Simulation summary

Q: What does mBEEF give for ZrSiO4 (zirconium silicate) [No. 141]?
A: The calculated largest gap near EF is 5.284 eV and the calculated E_gap (HOMO-LUMO) is 5.284 eV.
In the lab, it shows a band gap of 7.1 eV (estimate from synchrotron-excited luminescence spectra).